{"compound": "Mg2Fe3Sn", "space_group": "R-3m, rhombohedral", "method": "r²SCAN", "Drude plasma energy ħΩ_p [eV]": 2.01, "Fermi velocity vF (rms) [×10⁵ m/s]": 1.99, "ρλ [×10⁻¹⁶ Ω m²]": 26.6, "minimum plasma energy ħω_p [eV]": 1.94, "maximum Drude plasma frequency [eV]": 2.04, "ρ0λ along the best axis [×10⁻¹⁶ Ω m²]": 24.8}
{"compound": "MnZrSe4", "space_group": "C2/m, monoclinic", "method": "r2SCAN+rVV10", "calculated E_gap [eV]": 0.00}
{"compound": "PdAl3", "space_group": "Pnma, orthorhombic", "method": "r²SCAN", "interband ε2 averaged over 800–2500 nm": 23}
{"compound": "Y3IrPt2In3", "space_group": "P-62m, hexagonal", "system": "Mössbauer signal from 193Ir nuclei", "method": "r²SCAN", "δIS (Ir, rel. to Ir metal) [mm/s]": 0.41}
{"compound": "LaFeO3", "space_group": "Imma, orthorhombic", "method": "r2SCAN+U", "band-gap shift per unit pressure [meV/GPa]": -4.0, "calculated dE_g/d ln V [eV]": 0.71, "calculated derivative of the smallest direct gap with respect to ln V [eV]": 0.71, "volume dependence of the magnetic moment, ∂ln m/∂ln V": 0.12, "bulk modulus of elasticity [GPa]": 178, "experimental value": "LaFeO3 (Pnma): bulk modulus 172 GPa (high-pressure diffraction)"}
{"compound": "Li6CuB4O10", "space_group": "P-1, triclinic", "method": "r2SCAN+U", "total magnetic moment per atom [μB/atom]": 0.05}
{"compound": "LaCo2Ge", "space_group": "P63/mmc, hexagonal", "method": "r²SCAN", "L* (CIELAB colour)": 77, "color coordinate a*": 2, "CIELAB b* (+ yellow, − blue)": 7, "chroma in the CIE L*a*b* colour space": 8}
{"compound": "Hf2Te", "space_group": "C2/m, monoclinic", "method": "r²SCAN", "elastic constant C11 [GPa]": 159, "elastic constant C12 [GPa]": 67.1, "elastic constant C13 [GPa]": 34.1, "elastic constant C22 [GPa]": 116, "elastic constant C23 [GPa]": 73.3, "elastic constant C33 [GPa]": 142}
{"compound": "Hf2CoRh", "space_group": "Fm-3m, cubic", "method": "r²SCAN", "5d orbital population per Hf atom (occupied states)": 3.0, "EF-referenced center of mass of the occupied Hf 5d partial DOS [eV]": -2.91, "3d orbital population per Co atom (occupied states)": 7.8, "EF-referenced center of mass of the occupied Co 3d partial DOS [eV]": -2.58, "4d orbital population per Rh atom (occupied states)": 8.2, "EF-referenced center of mass of the occupied Rh 4d partial DOS [eV]": -3.64}
{"compound": "Mg3Au5", "space_group": "P4/mmm, tetragonal", "method": "r²SCAN", "calculated fundamental gap including spin–orbit effects [eV]": 0.00}
{"compound": "MAX-phase Mn2GaC", "method": "r²SCAN", "Mn 3d PDOS at EF (states/eV/Mn atom)": 0.65, "Ga 4s PDOS at EF (states/eV/Ga atom)": 0.009, "Ga 4p PDOS at EF (states/eV/Ga atom)": 0.11, "C 2p PDOS at EF (states/eV/C atom)": 0.038}
{"compound": "ScHfAl6", "space_group": "P4/mmm", "method": "r²SCAN", "⟨q_Bader⟩(Sc) [e]": 1.25, "⟨q_Bader⟩(Hf) [e]": 0.71, "⟨q_Bader⟩(Al) [e]": -0.33}
{"compound": "BaMn(BO3)2", "space_group": "R-3", "method": "r2SCAN+U", "E(VB) − E(VB−1) in the spin channel of the valence-band maximum [eV]": 0.01}
{"compound": "EuPd3S4", "space_group": "Pm-3n, cubic", "method": "r²SCAN", "Vzz(Eu) [×10²¹ V/m²]": 0.00, "Vzz(S) [×10²¹ V/m²]": -14.4, "S-site field-gradient asymmetry parameter": 0.00, "magnitude of e²qQ/h at the S site [MHz]": 24.2, "position of the highest-frequency peak in the sulfur NQR spectrum [MHz]": 12.1}
{"compound": "Sc3ZrAl8", "space_group": "R3m, rhombohedral", "method": "r²SCAN", "avg. Bader vol. (Sc) [Å3]": 12.7, "avg. Bader vol. (Zr) [Å3]": 18.4, "avg. Bader vol. (Al) [Å3]": 19.7}
{"compound": "SrPtUO6", "space_group": "P-31c, trigonal", "method": "r2SCAN shifted to the HSE06 gap", "refractive index perpendicular to the c axis at 589 nm": 2.26, "index of refraction for c-polarized light (589 nm)": 2.02}
{"compound": "C18H16Ge", "space_group": "C2/c, monoclinic", "method": "r2SCAN+rVV10", "electron effective mass at 15° from the normal to the ab plane [m₀]": 7.8, "me* (15° from [100]) [m₀]": 16, "electron effective mass along the b axis [m₀]": 33}
{"compound": "SrRhPdSnSb", "space_group": "P4/nmm", "system": "119Sn Mössbauer spectrum", "method": "r²SCAN", "Sn isomer shift δ (vs. CaSnO3 or SnO2) [mm/s]": 1.72, "nuclear quadrupole splitting of Sn [mm/s]": 0.45, "Vzz(Sn) [×10²¹ V/m²]": -5.48, "Sn-site field-gradient asymmetry parameter": 0.00}
{"compound": "BaCu2SnS4", "space_group": "P3121, trigonal", "method": "r²SCAN", "ΔE(VB1–VB2) [eV]": 0.00}
{"compound": "MgPdPt", "space_group": "P63/mmc", "method": "r²SCAN", "mean atomic volume [Å^3/atom]": 15.3}
{"compound": "Ru2Rh", "space_group": "Cmcm", "method": "r²SCAN", "Re εr at 633 nm wavelength": -9.6, "absorptive part ε2 of the complex permittivity for 633 nm light": 51}
{"compound": "LaFeSn2", "space_group": "P-1, triclinic", "method": "r²SCAN", "5s orbital population per Sn atom (occupied states)": 1.4, "EF-referenced center of mass of the occupied Sn 5s partial DOS [eV]": -7.76, "5p orbital population per Sn atom (occupied states)": 2.9, "EF-referenced center of mass of the occupied Sn 5p partial DOS [eV]": -2.78}
{"compound": "Y6Ru5Pd", "space_group": "Immm, orthorhombic", "method": "r²SCAN", "Drude plasma energy ħΩ_p [eV]": 5.23, "Fermi velocity vF (rms) [×10⁵ m/s]": 6.30, "ρλ [×10⁻¹⁶ Ω m²]": 11.8, "minimum plasma energy ħω_p [eV]": 4.81, "maximum Drude plasma frequency [eV]": 5.71, "ρ0λ along the best axis [×10⁻¹⁶ Ω m²]": 9.85}
{"compound": "NdTl3", "space_group": "Pm-3m, cubic", "method": "r²SCAN", "interband ε2 at 0.5 eV": 98, "interband ε2 at 0.75 eV": 57, "interband ε2 at 1 eV": 40, "interband ε2 at 1.25 eV": 33, "interband ε2 at 1.5 eV": 27, "interband ε2 at 2 eV": 19}
{"compound": "LaRh3Sb", "space_group": "Imma, orthorhombic", "method": "r²SCAN", "La 5d PDOS at EF (states/eV/La atom)": 0.19, "La 4f PDOS at EF (states/eV/La atom)": 0.035, "Rh 4d PDOS at EF (states/eV/Rh atom)": 0.54, "Sb 5s PDOS at EF (states/eV/Sb atom)": 0.022, "Sb 5p PDOS at EF (states/eV/Sb atom)": 0.22}
{"compound": "CaGa2Bi2", "space_group": "R-3m, rhombohedral", "method": "r2SCAN+rVV10", "elastic constant C11 [GPa]": 84.6, "elastic constant C12 [GPa]": 24.7, "elastic constant C13 [GPa]": 27.4, "elastic constant C33 [GPa]": 64.8, "elastic constant C44 [GPa]": 27.0, "elastic constant C14 [GPa]": 12.1}
{"compound": "MgIr3P2", "space_group": "C2/m, monoclinic", "method": "r²SCAN", "Ir 5d PDOS at EF (states/eV/Ir atom)": 0.29, "P 3p PDOS at EF (states/eV/P atom)": 0.16}
{"compound": "Ti8MnGe2", "space_group": "Immm", "method": "r²SCAN", "resistivity–mean free path product along the worst axis [×10⁻¹⁶ Ω m²]": 42.5}
{"compound": "SrNi2Si3", "space_group": "Cmcm, orthorhombic", "method": "r²SCAN", "shear modulus μ [GPa]": 59.8, "modulus of elasticity in tension [GPa]": 154, "Poisson's ratio σ": 0.29, "volumetric mass density [g/cc]": 5.25, "bulk modulus of elasticity [GPa]": 123, "universal anisotropy index A^U": 0.38}
{"compound": "Zr2FePt3Si4", "space_group": "P-4m2, tetragonal", "method": "r²SCAN", "total spin mag. moment incl. SO coupling [μB per formula unit]": 0.60}
{"compound": "La3Ru2In2", "space_group": "Pnma, orthorhombic", "method": "r²SCAN", "mean atomic volume [Å^3/atom]": 24.9}
{"compound": "C13H16O4S2", "space_group": "P21, monoclinic", "method": "HSE06", "calculated E_gap [eV]": 5.36}